Task: estimate the DFT-PBEsol result for MnFePtNi (Pmmm, #47) (-1.6% (001) biaxial strain).
Answer: volume per atom 12.1 Å³/atom

Task: estimate the SevenNet-0 (machine-learned potential) result for zirconium monoarsenide (Fm-3m, #225).
Answer: volume per atom 20.6 Å³/atom
As measured, ZrAs (P63/mmc) has a volume of 20.16 Å³/atom (diffraction).

Task: estimate the r2SCAN+rVV10 result for Bi2Te2S (R-3m, #166).
Answer: volume per atom 31.9 Å³/atom
Experimentally, it has a volume of 32.29 Å³/atom (diffraction).

Task: estimate the vdW-DF-cx result for Al4PAs2Sb (R3m).
Answer: volume per atom 24.3 Å³/atom

Q: What does r2SCAN+D3(BJ) give for ordered Ge0.5Si0.5C (P6_3mc, #186)?
A: The volume per atom is 11.1 Å³/atom.

Q: What does DFT-PBEsol give for PbSnTe2 (P4/mmm, #123)?
A: The volume per atom is 32.3 Å³/atom.

Q: What does rev-vdW-DF2 give for Sn2PtSe6 (P-3m1, #164)?
A: The volume per atom is 24.9 Å³/atom.

Task: estimate the optB88-vdW result for wurtzite ZnSe (P63mc).
Answer: volume per atom 24.1 Å³/atom
Measurements on it find a volume of 22.39 Å³/atom (diffraction).

Q: What does DFT-PBEsol give for In2AlP2As (Cm, #8) (+1% uniaxial strain parallel to [010])?
A: The volume per atom is 24.5 Å³/atom.

Task: estimate the DFT-r2SCAN result for In2AlNAs2 (Imm2).
Answer: volume per atom 21.2 Å³/atom

Task: estimate the PET-OMat-S (machine-learned potential) result for PtNiGeSi (Pmn2_1, #31) (-1.5% uniaxial strain parallel to [010]).
Answer: volume per atom 14.6 Å³/atom

Task: estimate the DFT-r2SCAN result for Mg2Cd2SeTe3 (Cm, #8) (+0.8% uniaxial strain parallel to [001]).
Answer: volume per atom 32.7 Å³/atom